| compound | space group | system | method | remark | result | observed |
|---|---|---|---|---|---|---|
| tetragonal Co2PtNi2 | I4/mmm | (110) surface plane, film thickness 5.5 Å | PBEsol | - | surface energy 2.6 J/m2 | - |
| LiO2Cl | P42/ncm | sheet, 3 layers | r2SCAN+D3(BJ) | - | hole mass (harmonic mean over directions) 3.104 m_e | - |
| monoclinic CsMgInAs2 | C2/m | (010) surface plane, film thickness 4.4 Å | MS0 | - | electron affinity 2.5 eV | - |
| cubic Rb2NbCl6 | Fm-3m | - | vdW-DF3-opt1 | - | density of states within about 0.4 eV of the Fermi level 0.755 states/eV per atom | - |
| Sc5Sb4S | I4/mmm | - | PBEsol | - | density of states within about 0.2 eV of the Fermi level 0.275 states/eV per atom; shear modulus (Hill average) 41.46 GPa; Young's modulus (Hill average) 105.1 GPa; elastic constant C11 123.1 GPa; elastic constant C12 73.47 GPa; elastic constant C13 25.62 GPa | - |
| wurtzite AlN | - | Li atom occupying an Al lattice site (Li_Al), 1/36 substitution | HSE06 | - | computed widest gap near the Fermi level 4.056 eV; computed gap between filled and empty levels 0.000 eV; net spin moment of the cell 2 μB; largest spin moment on one atom 0.453 μB | undoped AlN (wurtzite, P63mc): band gap 6.1 eV (single crystal, 1.7 K, optical reflectance plus estimated exciton binding energy) |
| tetragonal Cs2AgCuBr5Cl | I4mm | - | r2SCAN | - | onset of strong absorption (10 per μm) 0.250 eV; reflectance at 589 nm 16.72 %; refractive index at 589 nm 1.345; extinction coefficient at 589 nm 0.981; refractive index at 193 nm 2.134; extinction coefficient at 193 nm 0.439 | - |
| hexagonal Ba3Ga5 | P6_3/mmc | La atom occupying a Ba lattice site (La_Ba) (18-fold site), 1/12 substitution | rMS-RPBEl | doubtful: it includes the strain energy of another functional's geometry | substitution energy 0.5 eV | - |
| Y3Pt2Cd4 | C2/m | - | PBEsol | - | formation energy -0.7 eV/atom | - |
| BaVO2H | P4/mmm | neutral Ba vacancy, 30-atom cell | HISS | - | net spin moment of the cell 10 μB; largest spin moment on one atom 1.581 μB | - |
| orthorhombic FeCo3B2 | Fmm2 | - | PBEsol | - | magnetic moment 0.8 μB/atom | - |
| tetragonal Co2AgCu | I4/mmm | (100) surface plane, film thickness 8.9 Å | r2SCAN | - | work function 4.3 eV | - |
| tetragonal LiFeCl4 | I-4 | (100) surface plane, film thickness 8.4 Å | HSE06 | - | largest spin moment on one atom 3.862 μB | - |
| monoclinic Ta3WCu4Al4 | Cm | neutral Cu on the Al site (Cu_Al) (next to 2 Al, 4 Cu and 6 Ta), supercell of 36 atoms | HSE06 | doubtful: the average over energy may be far from the value at the Fermi level itself, and can even change the other way | density of states within about 0.4 eV of the Fermi level 0.340 states/eV per atom | - |
| hexagonal ZrIrSn | P-62c | Al atom occupying a Sn lattice site (Al_Sn), 1/12 substitution | r2SCAN | - | substitution energy -0.5 eV | - |
| monoclinic PtIn5 | C2/m | - | HISS | - | density of states within about 0.4 eV of the Fermi level 0.178 states/eV per atom | - |